Computed values

* Ag1 Hf1 Ir1 Sn1 (I-4m2, No. 119): DFT-HSE06 theoretical energy band gap 0.4 eV
* La1 O9 Sc5 (Cm, No. 8): DFT-PBEsol theoretical minimum direct energy gap 3.360 eV
* Ag2 Cl3 Rb1 (Immm, No. 71): SCAN0 theoretical energy band gap 3.8 eV
* LiZnPO<sub>4</sub> (lithium zinc phosphate) (I-4, No. 82), -1% uniaxial strain parallel to [100]: DFT-r2SCAN mean atomic volume 12 A^3/atom [observed: unstrained LiZnPO4 (Cc): volume = 11.97 Å³/atom (diffraction)]
* Pt1 S3 Se1 Ti1 (P3m1, No. 156), +0.8% biaxial strain parallel to (0001): rVV10 electronic density of states near the Fermi level (within about 0.2 eV) 0.314 states/eV per atom, strain energy 1.246 meV per atom, ⟨σ<sub>∥</sub>⟩ (tension positive) 1.203 GPa
* Au1 In8 Ni3 (Pm-3m, No. 221): DFT-PBEsol compression modulus 87 GPa
* Nb1 Ni2 (Immm, No. 71), +3.6% biaxial strain parallel to (001): LDA (VWN) electronic density of states near the Fermi level (within about 0.2 eV) 0.753 states/eV per atom, mean carrier speed at the Fermi energy 3.462 10⁵ m/s
* B2 nickel monoaluminide, +4.5% [001]/[110] shear strain: DFT-HSE06 electronic density of states near the Fermi level (within about 0.2 eV) 0.299 states/eV per atom, mean carrier speed at the Fermi energy 9.688 10⁵ m/s, strain energy 9.117 meV per atom, τ<sub>shear</sub> 5.533 GPa
* F1 H1 Na1 (C2/m, No. 12): DFT-PBEsol static relative permittivity 4
* BaCO3 (R3m), +0.5% biaxial strain in the (0001) plane: r2SCAN+rVV10 (remark: doubtful: it relaxed to a cell whose proportions differ from the given one's by over 8%) mean atomic volume 14 A^3/atom [observed: unstrained BaCO3 (Pnma): volume = 15.19 Å³/atom (diffraction)]
* KInS2 (P3m1): AM05 mean atomic volume 26 A^3/atom [observed: KInS2 (C2/c): volume = 27.91 Å³/atom (diffraction)]
* Cr3 Ir1 Zr2 (R-3m, No. 166): DFT-PBEsol ΔH<sub>f</sub> -0.3 eV/atom
* Al1 S3 Si1 (P-31m, No. 162): rev-vdW-DF2 theoretical energy band gap 2.0 eV
* CuAl4InO8 (R3m): AM05 theoretical energy band gap 0.4 eV
* Cs2 F6 Li1 Rh1 (P-3m1, No. 164): optB88-vdW elastic stiffness constant C<sub>33</sub> 77.71 GPa, elastic stiffness constant C<sub>44</sub> 9.08 GPa, Poisson's ratio (Hill) 0.316, longitudinal sound velocity v<sub>l</sub> (polycrystalline) 3.339 km s⁻¹, polycrystalline transverse sound velocity 1.734 km s⁻¹, Θ<sub>D</sub> (elastic) 224.7 K
* Al8 La1 Sc3 (P3m1, No. 156): HISS theoretical energy band gap 0.0 eV
* Au1 Ga1 Ti1 (F-43m, No. 216): PET-OMat-S (machine-learned potential) longitudinal sound velocity v<sub>l</sub> (polycrystalline) 4.455 km s⁻¹, polycrystalline transverse sound velocity 2.331 km s⁻¹, Θ<sub>D</sub> (elastic) 291.8 K
* Ag1 Al1 Ni1 (Cmcm, No. 63), with the lattice vectors of NiCuAl: PBEsol+SOC electronic density of states near the Fermi level (within about 0.2 eV) 0.267 states/eV per atom
* Cs3TaSe2Po2 (Fmm2): PBEsol+SOC (remark: doubtful: it includes the strain energy of another functional's geometry) ΔH<sub>f</sub> -0.8 eV/atom
* C6 Nb1 Ti5 (P-3m1, No. 164): DFT-PBEsol elastic stiffness constant C<sub>33</sub> 505.9 GPa, elastic stiffness constant C<sub>44</sub> 203.7 GPa, Poisson's ratio (Hill) 0.213, longitudinal sound velocity v<sub>l</sub> (polycrystalline) 9.840 km s⁻¹, polycrystalline transverse sound velocity 5.942 km s⁻¹, Θ<sub>D</sub> (elastic) 904.9 K
* Ba1 Ni1 Zn2 (R-3m, No. 166): HSE12s+SOC theoretical energy band gap 0.0 eV
* TiMo5AlAg (Pmm2): DFT-r2SCAN mean atomic volume 16 A^3/atom
* F6 Hf1 Li1 Tl1 (P312, No. 149): RS-DDH theoretical energy band gap 8.8 eV
* Cd2 Hg2 S5 Zn1 (I-4m2, No. 119), -1.5% biaxial strain parallel to (001): r2SCAN+rVV10 theoretical energy band gap 0.8 eV